Calculated properties

Mg₆Ca₃Sb₂NAs₃ (No. 157) by r²SCAN -> hole mass (harmonic mean over directions) 0.465 m_e
Cu₄TaMg (No. 216), ε_biax = +0.75% in the (001) plane by EAM (force field) -> energy relative to the unstrained cell 0.541 meV/atom, mean in-plane stress, positive in tension 0.796 GPa
Ni₃Co₃FeMn (No. 38) by PET-OMat-S (machine-learned potential) -> volume 11.1 Å³ per atom
YAgTe₂ (No. 122) by SCAN -> hole mass (harmonic mean over directions) 1.315 m_e
HfZnLaAs₃ (No. 11), uniaxially strained by +1.2% along [001] by HSE -> density of states within about 0.4 eV of the Fermi level 0.082 states/eV per atom
NiZn3 (I4/mmm), on the lattice of NiAu3 by rMS-RPBEl -> calculated band gap 0.00 eV
AgTiHf (No. 107) by MACE-MPA-0 (machine-learned potential) -> lowest optical phonon at the zone centre (negative if imaginary) 99.77 cm⁻¹
Al₃Ti₂W (No. 38), in the unit cell of WTi₂Si₃ by r²SCAN -> mean distance to the nearest neighbour 2.622 Å, mean distance from the Al site to its first shell of neighbours 2.722 Å
HfLiNaF₆ (No. 149) by OFR2 (remark: doubtful) -> mean electron effective mass 4.73 electron masses
CuNi₂Pd₄Co (No. 99), ε_biax = +1% in the (001) plane by HSE (remark: doubtful: it relaxed to a cell whose proportions differ from the given one's by over 8%) -> density of states within about 0.2 eV of the Fermi level 0.438 states/eV per atom, spin polarisation near the Fermi level -57.77 %, largest spin moment on one atom 2.306 μB, energy relative to the unstrained cell 2.113 meV/atom, mean in-plane stress, positive in tension 0.672 GPa
AuIrHf (No. 63) by r²SCAN -> elastic Debye temperature 240.0 K
BiCrTe₂ (No. 166) by optPBE-vdW -> density of states within about 0.4 eV of the Fermi level 0.397 states/eV per atom, largest spin moment on one atom 2.920 μB
CoV₅Si₂ (No. 115) by GGA-PBEsol -> density of states within about 0.2 eV of the Fermi level 0.780 states/eV per atom, shear modulus (Hill average) 121.0 GPa, Young's modulus (Hill average) 306.6 GPa, elastic constant C11 364.1 GPa, elastic constant C12 158.2 GPa, elastic constant C13 118.2 GPa
TaVGe (No. 139) by MACE-MPA-0 (machine-learned potential) -> formation energy -0.14 eV per atom
InAgAuCo (No. 216) by MACE-MPA-0 (machine-learned potential) (remark: not the ground state) -> elastic constant C11 103.9 GPa, elastic constant C12 111.3 GPa, elastic constant C44 47.02 GPa
Li₆AsBi (No. 187) by r²SCAN -> lowest optical phonon at the zone centre (negative if imaginary) 61.45 cm⁻¹
C20H16Br4FeS8Se8 (P-1) by SOGGA -> net magnetic moment 0.08 μB per atom
Zr₂GeAsTe₂ (No. 115) by rev-vdW-DF2 -> volume 21.9 Å³ per atom
CdAgAsS₄ (No. 82) by HSE -> calculated band gap 2.63 eV
PtNiNb₂ (No. 10), ε_biax = +1.5% in the (001) plane by r²SCAN -> volume 15.5 Å³ per atom
B₂S₂O₉ (No. 5) by r2SCAN+rVV10 -> mean electron effective mass 0.61 electron masses
BiFe₂Sr₂PN (No. 8) by PBEsol+DMFT -> largest lasting moment of a d shell in the paramagnet 0.746 μB, largest instantaneous moment of a d shell 1.970 μB, mass enhancement of the quasiparticles 1.702
ZnP₂ (zinc diphosphide) (No. 160), ε_biax = -0.5% in the (112̄0) plane by r²SCAN -> lattice constant c 14.84 Å, density 4.468 g/cm³, mean distance to the nearest neighbour 2.418 Å, shortest distance from Zn to its first shell of neighbours 2.592 Å, longest distance from Zn to its first shell of neighbours 2.677 Å, strain normal to the (11-20) plane 0.379 % [expt.: unstrained ZnP2 (phase not stated): density = 3.51 g/cm³]
PdCaO₃ (No. 194) by HSE -> calculated smallest direct gap 3.468 eV, hole mass (harmonic mean over directions) 2.098 m_e
MnGaLi₂Se₄ (No. 10), (100)-layered antiferromagnetic order by r²SCAN (remark: doubtful: it includes the strain energy of another functional's geometry) -> energy relative to the ferromagnetic start 78.98 meV per Mn atom
Cu₄Ti₃ (No. 139) by SevenNet-l3i5 (machine-learned potential) -> volume 14.0 Å³ per atom [expt.: volume = 13.86 Å³/atom (diffraction)]
Pb₂Hg₃Rb₂S₈ (No. 2) by PET-MAD-S 1.6 (machine-learned potential) -> lowest optical phonon at the zone centre (negative if imaginary) 25.36 cm⁻¹
TiPtGe (P21/m) by GGA-PBEsol -> formation energy -0.64 eV per atom
ordered Sn₀.₅Ge₂.₅Pb (No. 25) by HSE -> calculated band gap 0.00 eV
AlZn₂Au₈ (No. 12), -3% (100) biaxial strain, out-of-plane dimension fixed by r²SCAN (remark: doubtful) -> energy relative to the unstrained cell 30.34 meV/atom
Al₅Cu₃NiCo (No. 99) by GGA-PBEsol -> volume 12.3 Å³ per atom
CoMoGe (No. 186), at p = 6 GPa by SCAN -> density of states within about 0.2 eV of the Fermi level 0.942 states/eV per atom